First-principles data

We ran r²SCAN on SrCdGeS4 [Ama2] and found that its calculated smallest valence-to-conduction band separation at the same k-point is 2.72 eV. Experimentally, it has a band gap of 2.6 eV (orthorhombic).
When CoRhO$_2$(OH)$_2$ [Pm] is calculated with HSE06, the calculated smallest valence-to-conduction band separation at the same k-point is 3.17 eV.
We ran r²SCAN on LiSiS [P$\bar{3}$m1] and found that its calculated smallest valence-to-conduction band separation at the same k-point is 1.07 eV.
We ran HSE06 on KCa(N3)3 [R-3m] and found that its calculated smallest valence-to-conduction band separation at the same k-point is 4.99 eV, its density is 1.85 g/cm3 and its energy above the convex hull of competing phases is 140 meV per atom.
We ran r²SCAN+rVV10 on CsCl-type BaTe and found that its calculated smallest valence-to-conduction band separation at the same k-point is 1.43 eV.
When KTeF$_5$ [P4/nmm] is calculated with r²SCAN, the calculated smallest valence-to-conduction band separation at the same k-point is 5.75 eV.
We ran HSE06 on CsTlSnCl$_6$ [F$\bar{4}$3m] and found that its calculated smallest valence-to-conduction band separation at the same k-point is 3.82 eV.
We ran r²SCAN+rVV10 on WSeS [Pnma] and found that its calculated smallest valence-to-conduction band separation at the same k-point is 1.55 eV. Measurements on WSeS (alloy, P63/mmc) find an optical gap of 1.77 eV (1 layer, micro-photoluminescence peak).
When Nd$_4$O$_4$Se$_3$ [Amm2] is calculated with HSE06 (remark: 4f levels left out), the calculated smallest valence-to-conduction band separation at the same k-point is 2.24 eV. Experimentally, it has a band gap of 1.87 eV (diffuse reflectance).
We ran HSE06 on r-BS [R-3m] and found that its calculated smallest valence-to-conduction band separation at the same k-point is 4.27 eV.
When Ra$_3$BiBO$_3$ [P$\bar{4}$2$_1$m] is calculated with r²SCAN+rVV10, the calculated smallest valence-to-conduction band separation at the same k-point is 1.44 eV.
When KVTeO6 [P3] is calculated with r²SCAN+U, the calculated smallest valence-to-conduction band separation at the same k-point is 2.20 eV.
When TlCaI$_3$ [Pnma] is calculated with HSE06, the calculated smallest valence-to-conduction band separation at the same k-point is 3.88 eV.
When UN2 [Fm-3m] is calculated with HSE06, the calculated smallest valence-to-conduction band separation at the same k-point is 1.77 eV.
When TlBF$_4$ [Pnma] is calculated with r²SCAN+rVV10, the calculated smallest valence-to-conduction band separation at the same k-point is 6.07 eV.
When CaMg$_2$As$_2$ [P$\bar{3}$m1] is calculated with r²SCAN, the calculated smallest valence-to-conduction band separation at the same k-point is 2.32 eV.
We ran HSE06 on PbCl$_2$ [Fm$\bar{3}$m] and found that its calculated smallest valence-to-conduction band separation at the same k-point is 5.07 eV and its bandgap calculated with spin–orbit coupling (SOC) is 3.58 eV. Experiment gives PbCl2 (Pnma) a band gap of 4.86 eV (probably a direct gap, at an unstated temperature, from optical spectra, on microcrystals embedded in NaCl). Experiment gives PbCl2 (orthorhombic, Pnma) a band gap of 4.88 eV (298 K).
We ran HSE06 on AcSBr [Pca2$_1$] and found that its calculated smallest valence-to-conduction band separation at the same k-point is 4.17 eV.
When NaPbIO$_6$ [P312] is calculated with HSE06+D3, the calculated smallest valence-to-conduction band separation at the same k-point is 3.37 eV, the density is 6.12 g/cm3 and the energy above the convex hull of competing phases is 72 meV per atom.
We ran HSE06 on K$_3$VO$_4$ [P2$_1$3] and found that its calculated smallest valence-to-conduction band separation at the same k-point is 5.74 eV.
When TmVO$_4$ [I4$_1$/amd] is calculated with r²SCAN (remark: 4f levels left out), the calculated smallest valence-to-conduction band separation at the same k-point is 3.32 eV. When it is measured, the band gap is 3.7 eV (optical measurement).
We ran HSE06 on Tl$_2$CdO$_2$Cl$_4$ [P2$_1$/m] and found that its calculated smallest valence-to-conduction band separation at the same k-point is 2.71 eV.
We ran r²SCAN on perovskite RbCaH$_3$ and found that its calculated smallest valence-to-conduction band separation at the same k-point is 3.77 eV.
We ran HSE06 on K$_4$InCl$_5$ [I4/m] and found that its calculated smallest valence-to-conduction band separation at the same k-point is 4.01 eV.